AlAmN2 [Fdd2]
functional: r²SCAN
density: 9.13 g/cm³
formation energy ΔEcp relative to the most competing phases: 264 meV atom⁻¹
E_coh: 5.06 eV/atom

Rb2KBiO3 [P213], (110) surface
functional: r²SCAN
E_vac − E_VBM: 3.88 eV

Re₂Mn₄Fe₈Si₄Bi₅ [Cmmm, No. 65]
functional: r²SCAN
ΔHf: 0.12 eV/atom

Ba₂CuO(PO₄) [Pbcm, No. 57]
functional: HSE
calculated minimum direct band gap: 3.35 eV
calculated Eg^SOC: 3.34 eV

Nb4Mo2C5 [C2/m]
functional: r²SCAN
density: 7.93 g/cm³
formation energy ΔEcp relative to the most competing phases: 81 meV atom⁻¹
E_coh: 7.26 eV/atom
total density of states (TDOS) at EF: 0.43 per eV per atom

Al₂Te₂Se [Cc, No. 9]
functional: HSE
calculated band gap: 2.73 eV

phenacite-type Ge₃N₄
functional: r²SCAN
modulus of rigidity: 88 GPa
Young modulus: 230 GPa
measured: Ge3N4 (Fd-3m): shear modulus = 188 GPa (laser ultrasonics)

palladium tin telluride (PdSnTe) [Pbca, No. 61], (0 0 1) surface
functional: r²SCAN
WF: 5.00 eV

yttrium nickel oxide (Y₄NiO₇) [C2/m, No. 12]
functional: r²SCAN
magnetization M: 0.00 Bohr magnetons per atom

WC-type RuB
functional: GGA-PBEsol
magnetization M: 0.00 Bohr magnetons per atom

FeAl2VO6 [R3]
functional: HSE
atomic volume: 9.3 Å³/atom

Ca17AuMo5ReO36 [P1]
functional: r²SCAN
atomic volume: 13.9 Å³/atom

GeAs₂Te₅ [Pnma, No. 62]
functional: GGA-PBEsol
density: 4.88 g/cm³
formation energy ΔEcp relative to the most competing phases: 79 meV atom⁻¹
total density of states (TDOS) at EF: 0.11 per eV per atom

barium strontium rhodium phosphide (Ba₂Sr₃Rh₉P₇) [P-6, No. 174], (21-30) surface
functional: r²SCAN
surface energy: 0.90 J m⁻²

cobalt aluminum oxide (CoAlO₃) [R32, No. 155]
functional: r²SCAN
atomic volume: 8.5 Å³/atom

rubidium vanadium oxide (RbV₄O₁₀) [C2/m, No. 12]
functional: r²SCAN
density: 3.63 g/cm³
formation energy ΔEcp relative to the most competing phases: 1 meV atom⁻¹
E_coh: 5.74 eV/atom
total density of states (TDOS) at EF: 0.15 per eV per atom

lanthanum platinum bismuth antimonide (La₅Pt₂Bi₃Sb₂) [P-3m1, No. 164]
functional: r2SCAN+D4
ΔHf: -1.32 eV/atom

copper magnesium oxide (CuMg₂O₃) [P2₁/c, No. 14], (0 1 2) surface
functional: r2SCAN+U+rVV10
surface energy: 1.17 J m⁻²

SnGeO₂F₄ [P-1, No. 2]
functional: r2SCAN+rVV10
ΔHf: -2.34 eV/atom

titanium osmium germanide (Ti₅Os₈Ge₃) [Pm-3m, No. 221], (2 1 0) surface
functional: r²SCAN
surface energy: 3.06 J m⁻²

(0 1 0) Tl₂Mg₁₂Zn₁₂Te₁₃Se₁₃ surface [P1, No. 1]
functional: r²SCAN
surface energy: 0.43 J m⁻²

Mg2Al4B2O11 [C2/c]
functional: r²SCAN
modulus of rigidity: 67 GPa
Young modulus: 173 GPa

lithium rhenium oxide (LiReO₄) [P-1, No. 2]
functional: r²SCAN
atomic volume: 13.5 Å³/atom

ScZr₂Al intermetallic [P4/mmm, No. 123], (1 0 0) surface
functional: r²SCAN
surface energy: 1.61 J m⁻²

VO(AsO₄) [P4/n, No. 85]
functional: HSE
calculated minimum direct band gap: 3.89 eV
calculated Eg^SOC: 3.81 eV

W4O11Te2 [I4/mmm]
functional: r²SCAN
atomic volume: 16.0 Å³/atom

RbAg₂VSe₃S [C2, No. 5]
functional: r²SCAN
magnetization M: 0.00 Bohr magnetons per atom

lanthanum niobium oxide (LaNbO₃) [Pnma, No. 62], (0 0 1) surface
functional: r²SCAN
surface energy: 0.94 J m⁻²

platinum telluride (PtTe₈) [R-3, No. 148], (2-1-13) surface
functional: r2SCAN+rVV10
WF: 5.05 eV

HgMoO4 [C2/c]
functional: r2SCAN+D4
magnetization M: 0.00 Bohr magnetons per atom

vanadium oxide (V₃O₇) [C2, No. 5]
functional: r²SCAN
atomic volume: 11.6 Å³/atom

erbium rhodium germanide (Er₃Rh₂Ge₃) [Cmcm, No. 63]
functional: r²SCAN
density: 9.90 g/cm³
formation energy ΔEcp relative to the most competing phases: 5 meV atom⁻¹
total density of states (TDOS) at EF: 0.38 per eV per atom